DFT results

compound & space group & system & functional & remark & result & measured \\
\hline
Li$_2$H$_2$SbCl & Pm & - & HSE06 hybrid DFT & - & calculated smallest direct gap 1.380 eV & - \\
chalcopyrite AgAlSe2 & I-42d & - & DFT (PBE) & - & lowest optical phonon at the zone centre (negative if imaginary) 28.00 cm⁻¹ & - \\
HfGeZr$_2$S$_8$ & P$\bar{4}$2m & - & SevenNet-l3i5 (machine-learned potential) & - & bulk modulus 92 GPa & - \\
BiMn$_2$ScO$_6$ & R3 & biaxial ε$_∥$ = -1.6%, (0001) plane & HSE06 hybrid DFT & - & net magnetic moment 0.80 μB/atom & - \\
BaSrZr$_2$O$_6$ & P4/mmm & - & DFT (PBE) & - & volume 14.8 Å³/atom & - \\
ThHf$_2$O$_6$ & P$\bar{3}$1m & - & SevenNet-0 (machine-learned potential) & - & elastic Debye temperature 367.6 K & - \\
wurtzite CdTe & P63mc & +1.5% uniaxial strain along [1-100], other dimensions held & DFT (PBEsol) & without LO-TO splitting & highest zone-center phonon frequency 142 cm-1 & unstrained CdTe (F-43m): highest zone-centre phonon 141 cm⁻¹ (Raman scattering) \\
In3GaO6 & R3 & +0.8% biaxial strain in the (10-10) plane & DFT (PBEsol) & doubtful & hole mass (harmonic mean over directions) 1.572 m_e & - \\
Hf$_2$ZrTiN$_4$ & Pmm2 & biaxial ε$_∥$ = -1%, (001) plane & DFT (PBE) & - & volume 11.2 Å³/atom & - \\
Ba$_2$CaTi$_3$O$_9$ & Cmmm & - & DFT (PBEsol) & - & longest distance from Ti to its first shell of neighbours 1.998 Å & - \\
Pd$_2$CoNiSn$_2$Si$_2$ & Pm & - & revPBE & - & density of states within about 0.2 eV of the Fermi level 0.281 states/eV per atom & - \\
GeSi11 & Pmm2 & +3% uniaxial strain along [010], other dimensions held & GFN1-xTB (tight binding) & doubtful & mean electron effective mass 0.40 m_e & - \\
AsSbSe$_2$Te & R3m & - & DFT-LDA & - & lowest optical phonon at the zone centre (negative if imaginary) 59.33 cm⁻¹ & - \\
MoReSn2S8 & P3m1 & - & PBE+D3(BJ) & - & density of states within about 0.4 eV of the Fermi level 0.220 states/eV per atom & - \\
PdNi & R$\bar{3}$m & biaxial ε$_∥$ = +2%, (0001) plane & r2SCAN meta-GGA & - & calculated band gap 0.00 eV & - \\
InGa$_5$N$_2$As$_4$ & Pm & - & PET-OMAD-S (machine-learned potential) & - & lowest optical phonon at the zone centre (negative if imaginary) 49.62 cm⁻¹ & - \\
pyrite-type HInO$_2$ & - & - & DFT (PBEsol) & - & shear modulus (Hill average) 75.70 GPa; Young's modulus (Hill average) 197.4 GPa; elastic constant C11 275.9 GPa; elastic constant C12 113.9 GPa; elastic constant C44 72.38 GPa & - \\
MnFeCo$_6$ & P4/mmm & at the lattice parameters of MnFePt$_6$ & DFT (PBEsol) & - & density of states within about 0.2 eV of the Fermi level 1.504 states/eV per atom; spin polarisation near the Fermi level -79.12 %; largest spin moment on one atom 3.707 μB & - \\
Si$_2$GeSn & R3m & +0.8% [1$\bar{1}$00] uniaxial strain & GFN1-xTB (tight binding) & without LO-TO splitting & highest zone-center phonon frequency 379 cm-1 & - \\
zinc-blende germanium carbide & - & (110) plane strained biaxially by -2.25%, remaining dimensions unchanged & GLLB-SC & - & mean electron effective mass 0.32 m_e & - \\
TiNbAl$_6$ & C2/m & biaxial ε$_∥$ = -3.6%, (100) plane & DFT (PBE) & - & density of states within about 0.2 eV of the Fermi level 0.279 states/eV per atom; energy relative to the unstrained cell 41.32 meV/atom; mean in-plane stress, positive in tension -12.55 GPa & - \\
dipalladium silicide & Fm$\bar{3}$m & - & DFT-LDA & - & formation energy -0.66 eV/atom & Pd2Si (P-62m): formation enthalpy -240.2 kJ/mol \\
Pb$_2$STe & R$\bar{3}$m & - & DFT (PBEsol) & - & density 8.135 g/cm³; mean distance to the nearest neighbour 3.032 Å; lattice constant a 4.362 Å; lattice constant c 21.33 Å; mean distance from the Pb site to its 6 nearest neighbours 3.086 Å & - \\
In2CO & R-3m & -2.4% uniaxial strain along [0001], other dimensions held & SevenNet-l3i5 (machine-learned potential) & - & energy relative to the unstrained cell 4.363 meV/atom; uniaxial stress, positive in tension -4.201 GPa & - \\